crystal; space group; theory; result; experimental value
rhombohedral RbK2UF6; R3; r2SCAN+U; volume 21 Å³ per atom; -
LiVH4P4O14; P-1; r2SCAN+U+rVV10; "electrons per atom (filled shells, V 3d) 3.0; band centre from the valence band top (filled shells, V 3d) -2.13 eV; electrons per atom (filled shells, H 1s) 0.3; band centre from the valence band top (filled shells, H 1s) -8.85 eV; electrons per atom (filled shells, P 3p) 1.0; band centre from the valence band top (filled shells, P 3p) -6.96 eV"; -
YbGa6; P4/nbm; DFT-r2SCAN; "electrons per atom (filled shells, Ga 4p) 2.0; band centre from the Fermi level (filled shells, Ga 4p) -3.73 eV"; -
cubic VMnFe6; Pm-3; DFT-r2SCAN; states at the Fermi level 0.57 per eV per atom; -
orthorhombic HfPtZn2; Cmcm; DFT-r2SCAN; "states at the Fermi level per eV per atom of its element (Hf 5d) 0.53; states at the Fermi level per eV per atom of its element (Pt 5d) 0.13; states at the Fermi level per eV per atom of its element (Zn 3d) 0.008"; -
CrN; Pmmn; DFT-r2SCAN; "shear modulus 61.2 GPa; Young's modulus 161 GPa; Poisson ratio 0.31; density 4.88 g/cm³; hydrostatic bulk modulus 139 GPa; universal anisotropy index 0.19"; "CrN (B1-NaCl, Fm-3m): Young's modulus 400 GPa; CrN (Fm-3m): Poisson's ratio 0.22 (film); CrN (NaCl type, Fm-3m): density 6.1 g/cm³ (X-ray density, X-ray powder diffraction); CrN (Pnma): bulk modulus 243 GPa (zero-pressure modulus from compression)"
tetragonal Cu2ScO4; I41/a; DFT-HSE06; computed band gap 1.8 eV; -
BiAs2S4; P1; r2SCAN+rVV10; "hole mass (at 23° from [110]) 0.98 m_e; hole mass (at 13° from [1−1−1]) 1.2 m_e; hole mass (at 21° from [01−1]) 2.5 m_e"; -